RbAsF6 (R-3) by HSE06@PBE => computed maximum gap around the Fermi energy 8.238 eV, computed ε(lowest unoccupied) − ε(highest occupied) 8.238 eV
In2GaAlAs4 (R3m, #160) by r²SCAN => computed maximum gap around the Fermi energy 0.496 eV, computed ε(lowest unoccupied) − ε(highest occupied) 0.496 eV
HgZn4Te5 (I-4), Cd substituting for Hg, 1 in 4 by DFT-LDA => computed maximum gap around the Fermi energy 0.890 eV, computed ε(lowest unoccupied) − ε(highest occupied) 0.890 eV
SnSi5N8 (Pm, #6) by HSE03 => computed maximum gap around the Fermi energy 4.270 eV, computed ε(lowest unoccupied) − ε(highest occupied) 4.270 eV
M'-type YTaO4, W(Ta), 1 out of 4 by GGA-PBE => computed maximum gap around the Fermi energy 3.060 eV, computed ε(lowest unoccupied) − ε(highest occupied) 0.263 eV; vs experiment: YTaO4 (P2/c): optical gap = 5.1 eV (at an unstated temperature, from absorption and luminescence, on a powder)
HfTiO4 (P2_12_12, #18), neutral V(Ti), periodic cell with 24 atoms by GGA-PBEsol => computed maximum gap around the Fermi energy 2.299 eV, computed ε(lowest unoccupied) − ε(highest occupied) 0.000 eV; vs experiment: HfTiO4 (orthorhombic, Pbcn): optical gap = 3.42 eV (nanostructure, nanocrystalline sputtered film, allowed indirect transition, optical transmission)
Mg2CdZnO4 (P3m1, #156) by mBJ => computed maximum gap around the Fermi energy 2.080 eV, computed ε(lowest unoccupied) − ε(highest occupied) 2.080 eV
Ca2GeO4 (P21/c), N substituting for O (site 2 of 4), 1 in 16 by HSE (remark: doubtful) => computed maximum gap around the Fermi energy 2.593 eV
BiSeI (Pnma, #62) by HSE06@PBE => computed maximum gap around the Fermi energy 2.212 eV, computed ε(lowest unoccupied) − ε(highest occupied) 2.212 eV; vs experiment: band gap = 1.29 eV (powder, diffuse reflectance)
AlN, neutral V(N), periodic cell with 48 atoms by r²SCAN => computed maximum gap around the Fermi energy 2.946 eV, computed ε(lowest unoccupied) − ε(highest occupied) 0.662 eV; vs experiment: undoped AlN (hexagonal, P63mc): band gap = 6.0 eV
LiAg3O2 (Ibam) by HSE06@PBE => computed maximum gap around the Fermi energy 1.704 eV, computed ε(lowest unoccupied) − ε(highest occupied) 1.704 eV
CdZnSe2 (P3m1, #156) by WC => computed maximum gap around the Fermi energy 0.747 eV, computed ε(lowest unoccupied) − ε(highest occupied) 0.747 eV; vs experiment: CdZnSe2 (alloy, F-43m): band gap = 2.1 eV (experimental value quoted from Adachi's 2009 compilation)
4H-SiC (P63mc), neutral C interstitial, 32-atom cell by HSE (remark: doubtful) => computed maximum gap around the Fermi energy 1.168 eV; vs experiment: undoped SiC (4H, P63mc): band gap = 3.2 eV (indirect)
Mg2SSe (P3m1, #156), Sb(Se), 1 out of 9 by r²SCAN => computed maximum gap around the Fermi energy 1.942 eV, computed ε(lowest unoccupied) − ε(highest occupied) 0.000 eV
BAs, sheet by RPBE+D3 => computed maximum gap around the Fermi energy 0.795 eV, computed ε(lowest unoccupied) − ε(highest occupied) 0.795 eV
beta-Si3N4, neutral V(Si), periodic cell with 28 atoms by GGA-PBE => computed maximum gap around the Fermi energy 3.336 eV, computed ε(lowest unoccupied) − ε(highest occupied) 0.000 eV; vs experiment: undoped Si3N4 (amorphous): band gap = 5.0 eV (stoichiometric)
Li4H3ZnN3 (Imm2), Ga substituting for Zn, 1 in 4 by DFT-LDA => computed maximum gap around the Fermi energy 1.692 eV, computed ε(lowest unoccupied) − ε(highest occupied) 0.000 eV
high-temperature tetragonal NbPO5 by GGA-PBEsol => computed maximum gap around the Fermi energy 3.269 eV, computed ε(lowest unoccupied) − ε(highest occupied) 3.269 eV
GeSe, S substituting for Se in a sheet, 1 in 18 by HSE06@PBE => computed maximum gap around the Fermi energy 1.669 eV, computed ε(lowest unoccupied) − ε(highest occupied) 1.669 eV
Mg4ZrSnO8 (P2/m, #10) by HSE => computed maximum gap around the Fermi energy 5.277 eV, computed ε(lowest unoccupied) − ε(highest occupied) 5.277 eV
BaZrO3 (P4/mmm), under +1.5% of biaxial strain in the (001) plane by r²SCAN => computed maximum gap around the Fermi energy 3.575 eV, computed ε(lowest unoccupied) − ε(highest occupied) 3.575 eV; vs experiment: unstrained BaZrO3 (cubic perovskite, Pm-3m): band gap = 5.3 eV
Ge3Si (R3m, #160) by HSE => computed maximum gap around the Fermi energy 1.180 eV, computed ε(lowest unoccupied) − ε(highest occupied) 1.180 eV
Cs2FI (P4/mbm, #127) by GGA-PBEsol => computed maximum gap around the Fermi energy 3.158 eV, computed ε(lowest unoccupied) − ε(highest occupied) 3.158 eV
calcite-type SrCO3, Cd(Sr), 1 out of 8 by PBEsol+D3(BJ) => computed maximum gap around the Fermi energy 4.002 eV, computed ε(lowest unoccupied) − ε(highest occupied) 4.002 eV